First-principles data

At the PBE level, zinc-blende InAs [F-43m] (+0.75% biaxial strain in the (110) plane) shows a calculated band gap of 0.00 eV. In the lab, unstrained InAs (zinc blende, F-43m) shows a band gap of 0.36 eV. According to LDA, CsCu2Br3 [Cmcm] (at 3 GPa) has a volume of 23.6 Å³ per atom. Measurements on CsCu2Br3 (Cmcm) at ambient pressure find a volume of 29.52 Å³/atom (diffraction). According to r²SCAN, Co₈MoNb₃ [P4̄m2] has a magnetic moment of 1.18 μB per atom. According to Tersoff (force field), R8 Ge [R-3] (+3% biaxial strain in the (0001) plane) has an energy relative to the unstrained cell of 49.57 meV/atom and a mean in-plane stress, positive in tension of 6.412 GPa. At the LDA level, MoH₆ [Im3̄m] (remark: doubtful) shows a density of states within about 0.2 eV of the Fermi level of 0.247 states/eV per atom. At the PBE level, SiSn [P3̄m1] shows a density of states within about 0.2 eV of the Fermi level of 0.305 states/eV per atom and a mean Fermi velocity of 4.272 10⁵ m/s. According to PBE, LiNbO3-type MgSiO₃ (-3% [0001] uniaxial strain) has a volume of 8.5 Å³ per atom. Measurements on unstrained MgSiO3 (Pbca) find a volume of 10.39 Å³/atom (diffraction). At the PBE level, InSb-I (-1% [110] uniaxial strain) shows a volume of 36.4 Å³ per atom. Experiment gives unstrained InSb (F-43m) a volume of 33.85 Å³/atom (diffraction). According to r²SCAN, InZr₂C MAX phase [P6₃/mmc] (-3% biaxial strain parallel to (0001)) has a volume of 17.6 Å³ per atom. According to PBEsol, Cr₂TiZrN₄ [P2/m] has a formation energy of -1.24 eV per atom. According to PBE, Al₃In₃Zr₂ [P4̄m2] (+3% [001] uniaxial strain, lateral dimensions fixed) has a density of states within about 0.2 eV of the Fermi level of 0.539 states/eV per atom, an energy relative to the unstrained cell of 5.101 meV/atom and a uniaxial stress, positive in tension of 3.019 GPa. According to HSE06, ZrHfSSe₃ [P3m1] ((0001) in-plane biaxial strain of +1.5%, no out-of-plane cell relaxation) has a calculated smallest direct gap of 1.730 eV. At the PET-OMAD-S (machine-learned potential) level, Ti₄Zr₅HfSi₆ [Amm2] (remark: without LO-TO splitting) shows a highest zone-center phonon of 364 cm⁻¹. According to r²SCAN, Ga2Pb [Fd-3m] has a density of states within about 0.2 eV of the Fermi level of 0.423 states/eV per atom. According to PBE, Sn₄GeSTe₄ [R3m] ((112̄0) in-plane biaxial strain of +3%, no out-of-plane cell relaxation) has an energy relative to the unstrained cell of 10.63 meV/atom and a mean in-plane stress, positive in tension of 1.749 GPa. According to PBEsol, ZnMgO₂ [P4̄m2] has a calculated band gap of 1.91 eV. In experiments on ZnMgO2 (alloy, P63mc), the band gap is 4.5 eV (film). At the BLYP level, ZnCd₃S₃Se [P3m1] shows a calculated smallest direct gap of 0.817 eV. According to PBE, L21 AlFeCo₂ (+0.5% [001] uniaxial strain) has a volume of 11.7 Å³ per atom. At the AM05 level, cubic TiSrO₃ shows an electron effective mass of 0.54 electron masses. When it is measured, the electron mass is 1.5 mₑ (a cyclotron mass, at a low temperature, by quantum oscillations, on electron-doped single crystals). According to HSEsol, TiSiO₄ [C2] ((001) in-plane biaxial strain of +1.5%, no out-of-plane cell relaxation) has a calculated band gap of 5.28 eV. At the EAM (force field) level, Al₄NiPt [I422] shows a bulk modulus of 59 GPa. At the SevenNet-0 (machine-learned potential) level, Mg10ZnPb [P-62m] (+1.5% biaxial strain in the (0001) plane) shows a volume of 22.9 Å³ per atom. According to r²SCAN+rVV10, CdKCl₃ [Pm3̄m] has a bulk modulus of 39 GPa. At the MACE-MPA-0 (machine-learned potential) level, CuAlCr4S8 [F-43m] shows a volume of 17.6 Å³ per atom. At the r²SCAN level, WAl [Cmmm] (lattice fixed to that of TiW) shows a lowest optical phonon at the zone centre (negative if imaginary) of -67.64 cm⁻¹. At the PBEsol level, shandite-type Pb₂Rh₃Se₂ (at p = 4 GPa) shows a volume of 18.7 Å³ per atom. According to PBEsol, Ti5CN4 [R-3m] has a density of states within about 0.2 eV of the Fermi level of 0.379 states/eV per atom. According to PET-OMAD-S (machine-learned potential), SnAl₂Ga₂O₈ [C2/m] (+3% [001] uniaxial strain) has a volume of 11.1 Å³ per atom. At the PBE level, Ge₅As₃ [P4/mmm] (ordering with P4/mmm symmetry, 58% of pairs unlike) shows a density of 6.061 g/cm³, a mean distance to the nearest neighbour of 2.714 Å, a lattice constant a of 5.448 Å and a lattice constant c of 5.427 Å. According to PBEsol, CuNa₂F₄ [P2₁/c] (-1.5% biaxial strain parallel to (100)) has a longest distance from F to its first shell of neighbours of 1.929 Å and a strain normal to the (100) plane of 1.283 %. According to LDA, Hf₂SrPbO₆ [P4mm] (remark: doubtful: it includes the strain energy of another functional's geometry) has a formation energy of -3.32 eV per atom. At the PBEsol level, SnSi3C2Ge2 [Amm2] (at 1.5 GPa) shows a lattice constant a of 3.783 Å, a lattice constant b of 6.331 Å, a lattice constant c of 10.73 Å, a density of 4.809 g/cm³, a mean distance to the nearest neighbour of 2.060 Å and a shortest distance from Si to its first shell of neighbours of 1.878 Å.